First-principles data

crystal & symmetry & system & functional & remark & result & experiment \\
\hline
orthorhombic VRb$_3$TeSe$_3$ & Pnma & - & r2SCAN+rVV10 & - & bulk modulus K 17 GPa & - \\
rhombohedral Al$_8$Pt$_4$LiNa & R-3m & - & r²SCAN & - & E$_{form}$ -0.9 eV/atom & - \\
orthorhombic GaBe$_2$Ge$_2$N$_5$ & C222$_1$ & - & HSE06 & - & calculated energy gap 4.4 eV & - \\
(110) tetragonal InKSe$_2$ surface & I4/mcm & - & band alignment in G0W0 (on r2SCAN's bands) & about 2.3 eV more on a face of like energy & G₀W₀ ionisation potential (IP) 4.74 eV; G0W0 electron affinity of the most stable surface 1.55 eV & - \\
rhombohedral Cu$_3$IrMgCa & R3m & - & r²SCAN & - & bulk modulus K 114 GPa & - \\
Ca14Ac7P6NI28 & P3 & - & r²SCAN & - & E$_{form}$ -1.8 eV/atom & - \\
tetragonal Ba$_7$CaO$_{16}$ & I-42m & - & r²SCAN & - & cell volume per atom 16 Å³ per atom & - \\
Co2Si3Te3 & R-3 & - & r2SCAN+rVV10 & - & bulk modulus K 105 GPa & - \\
orthorhombic Ba$_4$GeTe$_2$ & Pbam & neutral Te vacancy, Te-rich conditions & r2SCAN+rVV10 & - & E$_{form}$ 4.6 eV & - \\
orthorhombic copper(I) tetrathiophosphate & Pmn2$_1$ & - & PET-MAD corrected by r2SCAN, by classical dynamics & an upper limit & log Cu tracer diffusivity (or upper bound) in the defect-free crystal at 600 K -8.48 log₁₀ of cm²/s; log₁₀ Cu-ion conductivity (or upper bound) of the defect-free crystal at 600 K from MD with a DFT-corrected potential -3.66 S/cm & - \\
tetragonal In$_2$Cd$_{13}$Se$_{16}$ & I-42m & - & r2SCAN+rVV10 & - & magnetization M 0.0 μB/atom & - \\
monoclinic Al$_2$Ag$_2$Te$_3$Se & C2 & - & r2SCAN+rVV10 & - & magnetization M 0.0 μB/atom & - \\
triclinic CaTlCsSi$_4$O$_{10}$ & P-1 & - & PBEsol & - & volumetric mass density 3.88 g/cm^3; decomposition energy (negative if stable) 0 meV atom⁻¹ & - \\
(01-13) trigonal Al$_2$LaGe$_2$ surface & P-3m1 & - & r²SCAN & - & vacuum work function 4.0 eV & - \\
(212) tetragonal AlGa$_2$Zr surface & P4/mmm & - & r²SCAN & - & vacuum work function 4.1 eV & - \\
MgGa3As3Te & R3m & - & r2SCAN+rVV10 & - & E$_{form}$ -0.5 eV/atom & - \\
rhombohedral BeSiO$_3$ & R-3c & interstitial Ni atom & the study of a defect (r2SCAN, against HSE06's band edges) & - & formation energy of the defect with the Fermi level at mid-gap, under growth conditions that favour it 5.78 eV; formation energy of interstitial Ni at mid-gap, referenced to elemental Ni 5.78 eV & - \\
Ra6SbAs2 & C2/m & - & r2SCAN+D4 & - & volumetric mass density 5.00 g/cm^3 & - \\
ZnAl2SiN4 & Pmn21 & - & r2SCAN+rVV10 & - & cell volume per atom 10 Å³ per atom & - \\
Zn2TeO4F2 & P42/mnm & - & r²SCAN & - & cell volume per atom 11 Å³ per atom & - \\
(110) orthorhombic Rh$_2$YB$_2$ surface & Fddd & - & r²SCAN & - & specific surface energy 1.7 J m-2 & - \\
Ta3W12MoN24 & Cm & - & r²SCAN & - & magnetization M 0.0 μB/atom & - \\
(100) tetragonal Zn$_2$PtNi$_5$ surface & I4/mmm & - & r2SCAN+rVV10 & - & vacuum work function 4.6 eV & - \\
(111) cubic Pt$_2$MgLi surface & Fm-3m & - & r²SCAN & - & specific surface energy 1.7 J m-2 & - \\
HgMo2Te4 & P-3m1 & - & r2SCAN+rVV10 & - & cell volume per atom 27 Å³ per atom & - \\
(105) tetragonal niobium monoarsenide surface & I4$_1$md & - & r2SCAN+rVV10 & - & specific surface energy 2.3 J m-2 & - \\
trigonal Al$_{12}$Ga$_{11}$Ge$_2$As$_{23}$ & P3m1 & - & r2SCANh & - & calculated energy gap 0.8 eV & - \\
orthorhombic In$_7$Pd$_{22}$V$_3$ & Cmmm & - & r²SCAN & - & G 51 GPa; elastic modulus 139 GPa & - \\
LiSn2Te3 & Immm & - & r2SCAN+rVV10 & - & cell volume per atom 29 Å³ per atom & - \\
monoclinic Al$_9$Sc$_7$O$_{24}$ & Cm & - & r²SCAN & - & cell volume per atom 9 Å³ per atom & - \\
hexagonal Hf$_4$U$_2$NaP$_7$ & P6$_3$/mmc & interstitial He atom & r²SCAN & - & binding energy of a single interstitial He atom -0.98 eV; partial atomic volume of a single added He atom 10.0 Å3; change in total magnetic moment of the cell on adding one He atom 0.04 μB & - \\
tetragonal CdCu$_2$SiS$_4$ & I-42m & - & r2SCAN+rVV10 & - & cell volume per atom 19 Å³ per atom & CdCu2SiS4 (Pmn21): volume 19.24 Å³/atom (diffraction) \\